DFT results

According to r²SCAN, a Cd2SeTe2Zn(010) slab [Imm2] (film thickness 8.8 Å) has an ionization energy of 5.48 eV.
According to PBE+D4, the (110) surface of Rb2BrI [P4/mmm] (17.7 Å film) has an ionization energy of 5.70 eV.
At the PBE level, a rutile O2Ti(001) slab (film thickness 5.9 Å) shows an ionization energy of 6.88 eV. Experimentally, it has an ionisation energy of 7.36 eV (single crystal, (001) face, photoelectron spectroscopy).
According to LAK, a Cs2I6Sn(111) slab [Fm-3m] (film thickness 20.9 Å) has an ionization energy of 5.98 eV. Experimentally, Cs2I6Sn (Fm-3m) has an ionisation energy of 5.94 eV (powder, 300 K, UPS).
According to PBEsol, a two-dimensional crystal of In3SSe2 has an ionization energy of 6.11 eV.
At the PBEsol0 level, the (100) surface of anhydrite (CaSO4) [Cmcm] (10.5 Å film) shows an ionization energy of 9.08 eV.
At the LDA level, a Bi2Se3(010) slab [Pnma] (film thickness 8.2 Å) shows an ionization energy of 5.44 eV.
At the PBEsol level, a Cl2ILi3(100) slab [I4/mmm] (film thickness 9.7 Å) (remark: doubtful: the cell's symmetry or starting geometry may have kept it from a lower structure) shows an ionization energy of 4.96 eV.
According to PBE, the (001) surface plane of stishovite (O2Si) [P4_2/mnm] (film thickness 8.1 Å) has an ionization energy of 6.82 eV. In experiments on O2Si (amorphous), the ionisation energy is 9.4 eV.
At the PBEsol level, a Ge2Sb2Te5(010) slab [Cm] (film thickness 12.0 Å) shows an ionization energy of 4.49 eV.
At the LDA level, a sheet of Sn2GeSe6 [R-3] (3 layers) shows an ionization energy of 6.00 eV.
At the rev-vdW-DF2 level, a two-dimensional crystal of r-BN [R3m] (1-layer slab) shows an ionization energy of 5.97 eV.
At the HSE03 level, a SeTl(101) slab [I4/mcm] (film thickness 7.8 Å) (remark: doubtful: the cells may differ in a second way, such as a distortion that only some of them made, so their differences needn't come from the stated change) shows an ionization energy of 5.01 eV.
At the PBE level, a SSe2Zn3(10-10) slab [P6_3mc] (film thickness 10.3 Å) shows an ionization energy of 5.69 eV.
At the r2SCAN+rVV10 level, a GaInO4Zn(11-20) slab [R3m] (film thickness 8.4 Å) shows an ionization energy of 6.25 eV.
At the PBEsol level, a Cd3SSe2(100) slab [I-4m2] (film thickness 8.6 Å) shows an ionization energy of 5.78 eV.
At the PBE level, the (100) surface of Ga2Te5 [I4/m] (7.9 Å film) shows an ionization energy of 5.13 eV.
According to PBE, a sheet of SnPtS4 has an ionization energy of 6.14 eV.
At the PBE level, the (11-20) surface of LiDyS2 [R-3m] (3.9 Å film) shows an ionization energy of 5.00 eV.
According to HSE06, a two-dimensional crystal of GeO3Ti [R-3] (1-layer slab) has an ionization energy of 6.36 eV.
At the PW91 level, a wurtzite MgTe(11-20) slab (film thickness 16.0 Å) shows an ionization energy of 5.86 eV.
At the SCAN level, a sheet of MgGe3O4 (remark: doubtful) shows an ionization energy of 5.65 eV.
At the PBE level, a slab cut parallel to the (110) plane of InSb (thickness ≈ 12 Å, Bi substituted for the outermost Sb) shows an ionization energy of 4.15 eV.
At the PBE level, a KSbSe2(001) slab [P2/c] (film thickness 6.3 Å) shows an ionization energy of 4.86 eV.
At the HSE06 level, a two-dimensional crystal of GePbS3 shows an ionization energy of 6.40 eV.
According to rev-vdW-DF2, a two-dimensional crystal of Sb2SnTe4 [R-3m] (1-layer slab) has an ionization energy of 5.08 eV.
According to r2SCAN+rVV10, a sheet of GeSb2Se2Te2 [R3m] (2 layers) (remark: doubtful) has an ionization energy of 4.76 eV.
According to PBE, the (110) surface of 3C-SiC [F-43m] (6.2 Å film, hydrogen-capped) has an ionization energy of 5.17 eV.
At the PBEsol level, the (110) surface of MgZnO2 [P4/mmm] (10.5 Å film) shows an ionization energy of 4.44 eV.
At the PBE level, a layered hexagonal AlN(10-10) slab (film thickness 14.3 Å) shows an ionization energy of 4.60 eV. Measurements on AlN (P63mc) find an ionisation energy of 9.5 eV (air-exposed epitaxial film, unchanged after sputter and anneal, synchrotron ARUPS).
According to HSE06@PBE, a sheet of BiSbGa2Te6 [Pm] (1 layer) (remark: doubtful) has an ionization energy of 4.97 eV.
According to HSE06, a CuITe2(110) slab [P2_1/c] (film thickness 8.0 Å) (remark: doubtful: the step to a band edge, which was taken from another method's bands, may not hold here) has an ionization energy of 5.57 eV.